copper tungsten nitride CuW2N3 (space group P63/mmc) by DFT-r2SCAN -> calculated E_gap 0.0 eV
lithium lanthanum sulfide LiLaS2 (space group R-3m) by DFT-HSE06 -> calculated E_gap 2.9 eV
Al1 O6 Sb1 Sn1 (space group P312) by DFT-HSE06 -> calculated E_gap 3.5 eV
B3 Cl1 Nb2 (space group Cmcm) by r²SCAN+rVV10 -> calculated E_gap 0.0 eV
yttrium dicarbide (space group Pa-3) by DFT-r2SCAN -> calculated E_gap 0.0 eV [measured: YC2 (I4/mmm): band gap 0 eV (a metal, no gap)]
Sr2AlSbO6 (space group Fm-3m) by an optimally tuned hybrid with spin-orbit coupling -> calculated E_gap 5.3 eV
As1 Ge3 Se5 Tl1 (space group P1) by DFT-HSE06 -> calculated E_gap 1.6 eV
bromine nitrate (space group P21/m) by DFT-HSE06 -> calculated E_gap 4.1 eV